Computed values

Q: What does HSE give for F2 Ni1 Pt1 in R-3m, no. 166?
A: The calculated band gap Eg is 0.0 eV.

Q: What does r²SCAN give for N3 Sc2 Zr2 in C2/m, no. 12?
A: The real part of the relative permittivity at 633 nm is -0.88 and the dielectric loss factor ε″ at 633 nm wavelength is 16.

Task: estimate the r²SCAN+rVV10 result for C13H13Cl2CuN3OS in P-1, no. 2.
Answer: principal EFG component Vzz at the Cu site -11.0 ×10²¹ V/m², ηQ(Cu) 0.62, magnitude of the Cu quadrupole coupling constant 58.4 MHz, max. NQR freq. (Cu) 31.0 MHz, principal EFG component Vzz at the O site 11.6 ×10²¹ V/m² and ηQ(O) 0.92

Q: What does r²SCAN give for Fe6 V7 in R-3m, no. 166?
A: The compression modulus is 182 GPa.

Experimentally, Mg2C3 (Pnnm) has a density of 2.204 g/cm³ (X-ray). Experimentally, Mg2C3 (C2/m) has a bulk modulus of 103 GPa (powder, X-ray diffraction in a diamond anvil cell).
Q: What does r²SCAN give for Mg2C3 in Pnnm?
A: The G-modulus is 49.4 GPa, the elastic modulus is 127 GPa, the Poisson's ratio is 0.28, the crystallographic density Dx is 2.24 g/cc, the inverse volume compressibility is 94.4 GPa and the universal anisotropic index is 1.2.

Q: What does r²SCAN give for Sc4Co3Ir in Pmmm?
A: The d ln μ/d ln V of the magnetic moment μ is 1.85 and the inverse volume compressibility is 116 GPa.

Task: estimate the r²SCAN result for L21 Rh2MnSb.
Answer: magnetization M 1.4 Bohr magnetons per atom

Q: What does r²SCAN give for MgCoB4 in Pbam?
A: The ε2 at 3 eV excluding the intraband (Drude) term is 13 and the ε2 at 5 eV excluding the intraband (Drude) term is 8.6.